{"formula": "CaSrCsO6Br", "sg": "R3", "xc": "HSE", "mean atomic volume [Å³ per atom]": 16}
{"formula": "SnRhTe", "sg": "P21/c", "xc": "GGA-PBEsol", "mean atomic volume [Å³ per atom]": 22}
{"formula": "Hf5MoIr4", "sg": "P4/mmm", "xc": "vdW-DF-cx", "mean atomic volume [Å³ per atom]": 17}
{"formula": "SO3", "sg": "Cmcm", "observed": "SO3 (Pna21): volume 14.34 Å³/atom (diffraction)", "xc": "r2SCAN+D3(BJ)", "mean atomic volume [Å³ per atom]": 17}
{"formula": "PtCo4Mo", "sg": "F-43m", "case": "(001)-plane biaxial strain: +3%", "xc": "r²SCAN", "remark": "doubtful", "mean atomic volume [Å³ per atom]": 13}
{"formula": "Cu3BiSe4", "sg": "I-42m", "xc": "PET-OMat-S (machine-learned potential)", "mean atomic volume [Å³ per atom]": 24}
{"formula": "C10H4Br2N4S4", "sg": "P21/c", "observed": "volume 15.41 Å³/atom (296 K, diffraction)", "xc": "LDA", "mean atomic volume [Å³ per atom]": 14}
{"formula": "Cu7W6", "sg": "R-3m", "case": "uniaxially strained by +3% along [1-100]", "xc": "r²SCAN", "mean atomic volume [Å³ per atom]": 13}
{"formula": "K2PdHg2Cl8", "sg": "C2/m", "case": "-1.5% biaxial strain in the (100) plane", "xc": "r²SCAN", "mean atomic volume [Å³ per atom]": 26}
{"formula": "SbTeO", "sg": "I4/mmm", "xc": "r²SCAN", "mean atomic volume [Å³ per atom]": 22}
{"formula": "In6NiCuPd4", "sg": "I4/mmm", "xc": "r²SCAN", "mean atomic volume [Å³ per atom]": 17}
{"formula": "TaLa2NaO6", "sg": "P21/c", "case": "(001)-plane biaxial strain: -0.5%", "xc": "r²SCAN", "mean atomic volume [Å³ per atom]": 14}
{"formula": "Ba4CoCuSi6", "sg": "Fmm2", "xc": "SevenNet-0 (machine-learned potential)", "mean atomic volume [Å³ per atom]": 25}
{"formula": "HgTe", "sg": "F-43m", "observed": "volume 34.01 Å³/atom (diffraction)", "xc": "r2SCAN-L", "mean atomic volume [Å³ per atom]": 36}
{"formula": "Cu2CdSiSe2Te2", "sg": "Fmm2", "case": "-0.75% biaxial strain in the (100) plane", "xc": "PET-OMAD-S (machine-learned potential)", "mean atomic volume [Å³ per atom]": 24}
{"formula": "SiO2", "sg": "P6322", "case": "-1% uniaxial strain along [1-100]", "observed": "unstrained SiO2 (P3221): volume 12.58 Å³/atom (298 K, diffraction)", "xc": "GGA-PBEsol", "mean atomic volume [Å³ per atom]": 16}